K2BiNbO6 (#225); MACE-MPA-0 (machine-learned potential) (remark: without LO-TO splitting); highest Γ-point phonon frequency: 746 1/cm
VNiSi (#216), +1.12% shear deformation between [001] and [110]; GGA-PBEsol; avg. NN distance rNN: 2.340 Å; shortest Si–neighbor distance in the first coordination shell: 2.339 Å; d_max from Si to its first coordination shell: 2.355 Å
In3Ga2AlP6 (P3m1), -2.4% biaxial strain in the (0001) plane; HSE06@PBE; computed band gap: 1.69 eV
InS, 2D sheet; GLLB-SC; computed band gap: 3.39 eV
CsKY2Cd2N4 (#121), under biaxial strain of +1.6% in the (001) plane, other dimensions fixed; r2SCAN+rVV10; CBM effective mass: 0.25 m_0
La2PtSnO6 (#148); SevenNet-0 (machine-learned potential); softest optical mode frequency at q = 0 (negative if unstable): -41.52 1/cm
Na3PS4 (I-42m); GGA-PBE; enthalpy of formation: -0.85 eV/atom
HgZnSSe (R3m); MACE-MPA-0 (machine-learned potential); modulus of rigidity (Hill average): 19.18 GPa; Hill Young's modulus EH: 51.30 GPa; C11: 80.94 GPa; C12: 37.29 GPa; C13: 33.39 GPa; C33: 104.4 GPa
Zr2Si3C3Sn2 (#160), in the unit cell of Ge2Si3C3Sn2; GGA-PBE; DOS near EF (about ±0.2 eV): 0.357 states/eV per atom
Li8HfO6 (#148); GGA-PBEsol; a-axis length: 5.442 Å; cell length c: 15.35 Å; density: 4.175 g/cm³; avg. NN distance rNN: 1.924 Å; shortest Li–neighbor distance in the first coordination shell: 1.875 Å; d_max from Li to its first coordination shell: 2.619 Å
TaCr5N6 (#187), under biaxial strain of +3% in the (0001) plane, other dimensions fixed; MACE-MPA-0 (machine-learned potential); strain energy Es: 24.40 meV atom⁻¹; average of the two in-plane principal stresses (tension taken as positive): 14.19 GPa
LaCuOS (P4/nmm); GGA-PBEsol; volume: 16.2 Å3/atom; vs observed: volume 17.00 Å³/atom (diffraction)
Cs3Rb3O2Br2 (#69), under biaxial strain of +3% in the (001) plane, other dimensions fixed; GGA-PBE; avg. NN distance rNN: 3.155 Å; shortest Br–neighbor distance in the first coordination shell: 4.117 Å; d_max from Br to its first coordination shell: 4.176 Å
Nb3Co3Ge2Si (P-62m), -3% biaxial strain in the (10-10) plane; PET-OMat-S (machine-learned potential); volume: 13.7 Å3/atom
Cd5S3Se2 (#160); GGA-PBEsol; a-axis length: 4.188 Å; cell length c: 51.39 Å; density: 5.208 g/cm³; avg. NN distance rNN: 2.543 Å; shortest Se–neighbor distance in the first coordination shell: 2.605 Å; d_max from Se to its first coordination shell: 2.634 Å
In2SeS (#31), at 2 GPa; LDA; harmonic mean of the directional hole effective masses: 0.313 m_0
MgZn5O6 (#157), biaxially strained by +2% in the (10-10) plane; PBE0@PBE; computed direct gap Eg,dir: 3.450 eV
InGa3N3Sb (#156), biaxially strained by -1% in the (0001) plane; rev-vdW-DF2; a-axis length: 3.171 Å; cell length c: 14.42 Å; density: 6.449 g/cm³; avg. NN distance rNN: 2.079 Å; shortest In–neighbor distance in the first coordination shell: 2.245 Å; d_max from In to its first coordination shell: 2.245 Å
wurtzite GaAs (P63mc), -0.8% uniaxial strain along [1-100]; GGA-PBEsol; softest optical mode frequency at q = 0 (negative if unstable): 52.53 1/cm
GdLaPd4 (#216), biaxially strained by +1% in the (001) plane; PET-OMat-S (machine-learned potential); strain energy Es: 1.364 meV atom⁻¹; average of the two in-plane principal stresses (tension taken as positive): 1.061 GPa
KNaMgF4 (I4mm), -3.6% biaxial strain in the (001) plane; GGA-PBEsol; strain energy Es: 15.73 meV atom⁻¹; average of the two in-plane principal stresses (tension taken as positive): -5.165 GPa
PtNi3GeSi3 (#6), +1.5% strain applied along the [001] axis; SevenNet-l3i5 (machine-learned potential); volume: 13.3 Å3/atom
Sn3Ge4SeTe6 (Cm); GGA-PBEsol; enthalpy of formation: -0.19 eV/atom
Ga4P3As (#115), biaxially strained by -2.4% in the (001) plane; LDA; a-axis length: 3.764 Å; cell length c: 11.11 Å; density: 4.713 g/cm³; avg. NN distance rNN: 2.331 Å; shortest Ga–neighbor distance in the first coordination shell: 2.323 Å; d_max from Ga to its first coordination shell: 2.384 Å